Simulation summary

Fe (No. 139), (001) plane strained biaxially by -1% | MEAM (force field) | strain energy 3.800 meV per atom | mean biaxial stress (tension positive) -4.341 GPa
CdMn2ZnTe4 (Pm) | MACE-MPA-0 (machine-learned potential) (remark: without LO-TO splitting) | highest optical phonon frequency at Γ 179 cm⁻¹
Mo2W (No. 164) | GGA-PBE | near-Fermi-level density of states (DOS, window half-width ≈ 0.2 eV) 0.551 states/eV per atom | mean Fermi velocity ⟨v_F⟩ 7.635 10⁵ m/s
MoSi4Ti2W (No. 6), (001) plane strained biaxially by +1% | GGA-PBE | cell volume per atom 14.8 A^3/atom
HfS2Se2Ta, nanosheet | WC | near-Fermi-level density of states (DOS, window half-width ≈ 0.2 eV) 0.339 states/eV per atom
KLiN2Sn (No. 115) | AM05 | average electron effective mass 0.22 m0
FeMgO2 (No. 166), (0001) plane strained biaxially by +1.6% | GGA-PBEsol | near-Fermi-level density of states (DOS, window half-width ≈ 0.2 eV) 0.441 states/eV per atom | mean Fermi velocity ⟨v_F⟩ 2.127 10⁵ m/s | degree of spin polarisation around E_F -100 % | largest single-site spin moment (m_max) 3.485 Bohr magnetons | strain energy 4.095 meV per atom | mean biaxial stress (tension positive) 4.611 GPa
Zn2HgSeTe2 (I-4m2) | MACE-MPA-0 (machine-learned potential) | formation enthalpy -0.42 eV atom⁻¹
Cd2In3O8Sc (No. 166) | MACE-MPA-0 (machine-learned potential) | bulk modulus B_0 128 GPa
InAl3P4 (Amm2) | GGA-PBE | volumetric mass density 2.999 g/cm3 | avg. NN distance r_NN 2.402 angstrom | a 3.970 angstrom | cell length b 7.943 angstrom | length of lattice vector c 11.22 angstrom | mean bond length between the P site and its 4 nearest neighbours 2.433 angstrom
Ge2SiC (Cm), +4.5% uniaxial strain along [001], other dimensions held | r²SCAN | avg. NN distance r_NN 2.100 angstrom | distance from silicon to the closest atom in its first coordination shell 1.944 angstrom | maximum first-shell bond length around silicon 2.525 angstrom
Pb2S3SeZn2 (No. 156), lattice fixed to that of Cd2Zn2S3Se | GGA-PBEsol | average electron effective mass 0.48 m0
CdS2Te2Zn3 (No. 38), Ima2 ordering | PET-MAD-S 1.6 (machine-learned potential) | energy difference ΔE with respect to the Cmm2 ordered configuration 2.250 meV per atom
BiSbSe3, nanosheet, uniaxial strain of +2% parallel to the shortest primitive vector | HSE06@PBE (remark: doubtful) | E_vac − E_CBM 4.99 eV
Mo4SeTe7 (No. 156), uniaxial strain ∥ [1-100]: -1% | HSE06@PBE | calculated minimum direct band gap 1.146 eV
AlGaIn2P4 (No. 6) | GGA-PBE | mean bond length between the P site and its 4 nearest neighbours 2.482 angstrom
Co3RuSi8 (No. 166), uniaxial strain ∥ [1-100]: -1.2% | GGA-PBE | near-Fermi-level density of states (DOS, window half-width ≈ 0.4 eV) 0.362 states/eV per atom | strain energy 0.812 meV per atom | uniaxial stress (tension positive) -1.722 GPa
hexagonal Gd2O3 (P-3m1), +2% biaxial strain in the (0001) plane, other dimensions held | r²SCAN | direction-averaged hole mass m_h (harmonic mean) 1.022 m0 | largest single-site spin moment (m_max) 6.754 Bohr magnetons | strain energy 12.28 meV per atom | mean biaxial stress (tension positive) 7.130 GPa
NaOH (Pbcm) | GGA-PBE (remark: doubtful) | direction-averaged hole mass m_h (harmonic mean) 1.401 m0
B2 AuCd (No. 221), (110) plane strained biaxially by +1% | LDA | near-Fermi-level density of states (DOS, window half-width ≈ 0.2 eV) 0.234 states/eV per atom | mean Fermi velocity ⟨v_F⟩ 15.56 10⁵ m/s | strain energy 2.053 meV per atom | mean biaxial stress (tension positive) 2.143 GPa
alpha-N4Si3 (No. 159) | GGA-PBE | calculated bandgap 4.69 eV [expt.: optical gap 5.6 eV (powder, diffuse reflectance edge)]
GePd2 (No. 194) | PET-OMAD-S (machine-learned potential) | cell volume per atom 14.6 A^3/atom
Ca2MoNiO6 (No. 225) | PBE+U | formation enthalpy -2.44 eV atom⁻¹
Fe3O10P2 (No. 12), +2% strain along the [100] axis, no transverse cell relaxation | GGA-PBE | net magnetic moment μ 0.79 μ_B/atom
Fe3NiSi (P213) | SevenNet-l3i5 (machine-learned potential) | cell volume per atom 11.4 A^3/atom
thorium brannerite (O6ThTi2) | MACE-MPA-0 (machine-learned potential) | formation enthalpy -3.50 eV atom⁻¹ [expt.: formation enthalpy -3.566 eV/atom (298 K, oxide melt drop solution calorimetry)]
zinc-blende BeSe (F-43m) | GFN1-xTB (tight binding) (remark: without LO-TO splitting) | highest optical phonon frequency at Γ 553 cm⁻¹ [expt.: BeSe (F-43m): highest zone-centre phonon 501 cm⁻¹ (film, Raman scattering)]
O2SZn3 (No. 44), external pressure of 6 GPa | HSE06@PBE | calculated bandgap 1.76 eV
rock-salt PbSe (No. 225), (111) plane strained biaxially by +1% | LAK | cell volume per atom 32.0 A^3/atom [expt.: unstrained PbSe (Fm-3m): volume 28.67 Å³/atom (298 K, diffraction)]
InO6Sr2Ta (No. 12), (100) plane strained biaxially by +1% | PET-OMat-S+D3(BJ) (machine-learned potential) | cell volume per atom 13.8 A^3/atom [expt.: unstrained InO6Sr2Ta (C2/m): volume 13.61 Å³/atom (diffraction)]
Mn6PtNiN2 (P4/mmm), +2.4% biaxial strain in the (001) plane, other dimensions held | PET-OMat-S (machine-learned potential) | strain energy 10.91 meV per atom | mean biaxial stress (tension positive) 6.283 GPa
B1 CZr, (110) plane strained biaxially by +0.8% | r²SCAN | near-Fermi-level density of states (DOS, window half-width ≈ 0.2 eV) 0.134 states/eV per atom | strain energy 2.611 meV per atom | mean biaxial stress (tension positive) 4.030 GPa